Computed values

| compound | space group | system | observed | theory | remark | result |
|---|---|---|---|---|---|---|
| MgSc₂SnO₆ | No. 146 | - | - | DFT-PBEsol | - | modulus of rigidity (Hill average) 77.94 GPa; E_Hill 202.2 GPa; C11 291.4 GPa; C12 138.4 GPa; C13 102.2 GPa |
| Al4NP2Bi | Pmm2 | on the lattice of Ga4NP2Bi | - | DFT-HSE06 | - | electronic density of states near the Fermi level (within about 0.2 eV) 0.211 states/eV per atom |
| Sn3Ge3SeSTe4 | Cm | - | - | AM05 | doubtful: the gap is so narrow that the bands may be inverted | direction-averaged hole mass m_h (harmonic mean) 0.143 mₑ |
| Ba₂Te₂Se₃S | No. 42 | - | - | PET-OMAD-S (machine-learned potential) | doubtful: the cell and its end members may not have kept one structure | mixing enthalpy with respect to P4mm BaTeSe₂ and P4mm BaTeS₂ 5.688 meV atom⁻¹ |
| NbW2 | C2/m | - | - | DFT-r2SCAN | - | electronic density of states near the Fermi level (within about 0.2 eV) 0.443 states/eV per atom |
| BaS₃ | No. 63 | - | - | PET-OMAD-S (machine-learned potential) | - | bulk modulus B_0 23 GPa |
| AuCu₄Ag | No. 216 | - | - | PET-OMat-S (machine-learned potential) | - | longitudinal sound velocity v_l (polycrystalline) 3.972 km s⁻¹; aggregate shear-wave velocity V_S 1.867 km s⁻¹; θ_D from the mean sound velocity 260.3 K |
| Nb₂Pt | No. 140 | - | - | PET-OMat-S (machine-learned potential) | - | modulus of rigidity (Hill average) 66.25 GPa; E_Hill 179.5 GPa; C11 299.0 GPa; C12 197.5 GPa; C13 108.2 GPa; C33 426.4 GPa |
| chalcopyrite CuAlS₂ | - | - | highest zone-centre phonon = 446 cm⁻¹ (single crystal, 300 K, Raman scattering) | HISS | without LO-TO splitting | highest-frequency Γ mode without LO–TO splitting 455 cm^-1 |
| TiNb | No. 221 | - | - | DFT-r2SCAN | - | electronic density of states near the Fermi level (within about 0.2 eV) 1.963 states/eV per atom; mean Fermi speed 3.909 10⁵ m/s |
| SrIrO₆I | No. 149 | - | - | r2SCAN+rVV10 | - | direction-averaged hole mass m_h (harmonic mean) 2.592 mₑ |
| w-BAs | - | under biaxial strain of +0.5% in the (10-10) plane | unstrained BAs (F-43m): volume = 13.63 Å³/atom (diffraction) | DFT-r2SCAN | - | volume 13.8 Å3/atom |
| Mg2NiAg | Fm-3m | - | - | PET-OMAD-S (machine-learned potential) | - | bulk modulus B_0 80 GPa |
| LaTiPt2Ga | I-4m2 | - | - | MS-PBEl | - | calculated bandgap 0.00 eV |
| Rb₂PBr₅ | No. 107 | - | - | DFT-HSE06 | - | lattice parameter a 7.915 Å; lattice constant c 9.441 Å; calculated density 3.377 g/cc; mean NN distance 2.764 Å |
| Ga₃AsP₂ | No. 36 | - | - | DFT-r2SCAN | - | calculated density 4.551 g/cc; mean NN distance 2.373 Å; lattice parameter a 3.891 Å; lattice constant b 20.22 Å; lattice constant c 6.419 Å; mean bond length between the P site and its 4 nearest neighbours 2.368 Å |
| CrMoCo₈ | No. 83 | - | - | r2SCAN+rVV10 | doubtful | ΔH_f 0.12 eV/atom |
| Mg3BN3 | P63/m | - | - | WC | - | energy difference ΔE with respect to the P4/mmm phase -65.73 meV atom⁻¹ |
| wurtzite InP | P63mc | - | InP (zincblende, F-43m): highest zone-centre phonon = 308.2 cm⁻¹ (4.2 K, quoted from earlier work) | vdW-DF-cx | without LO-TO splitting | highest-frequency Γ mode without LO–TO splitting 324 cm^-1 |
| L12 TaIr₃ | - | - | - | rev-vdW-DF2 | - | electronic density of states near the Fermi level (within about 0.2 eV) 0.357 states/eV per atom; mean Fermi speed 6.184 10⁵ m/s |
| Sc₄SnC₂Sb | No. 187 | - | - | PET-OMAD-S (machine-learned potential) | - | modulus of rigidity (Hill average) 55.78 GPa; E_Hill 139.0 GPa; C11 166.1 GPa; C12 62.66 GPa; C13 43.63 GPa; C33 188.1 GPa |
| RbCuS | Cmcm | - | - | DFT-r2SCAN | - | lowest zone-center optical phonon frequency (negative if imaginary) 46.07 cm^-1; average high-frequency dielectric constant 3.432; long-wavelength refractive index n_∞ averaged over polarisation directions 1.853 |
| PtZn3 | P4/mmm | - | - | r2SCAN+rVV10+SOC | - | electronic density of states near the Fermi level (within about 0.4 eV) 0.264 states/eV per atom |
| Ag₂InGaSeTe₃ | No. 1 | - | - | LAK | - | direction-averaged hole mass m_h (harmonic mean) 0.228 mₑ |
| ScSb₃Se₄Te₂ | No. 6 | - | - | rVV10 | - | volume 29.4 Å3/atom |
| rutile-type ZrO₂ | No. 136 | at a pressure of 8 GPa | ZrO2 (P21/c) at ambient pressure: volume = 11.70 Å³/atom (diffraction) | DFT-PBEsol | - | volume 12.3 Å3/atom |
| AuBiIn | No. 216 | - | - | DFT-PBEsol | - | ΔH_f -0.08 eV/atom |
| Na3WO3F3 | R3 | - | - | DFT-HSE06 | - | ΔH_f -2.57 eV/atom |
| YMo₂Al₄ | No. 139 | - | - | DFT (LDA) | - | ΔH_f -0.40 eV/atom |
| LaZr₂Ir₂ | No. 139 | - | - | PET-MAD-S 1.6 (machine-learned potential) | - | bulk modulus B_0 115 GPa |
| Li₃Te | No. 221 | - | - | TM | - | volume 17.5 Å3/atom |
| AgHgAlTe3 | Cm | - | - | DFT-HSE06 | - | ΔH_f -0.41 eV/atom |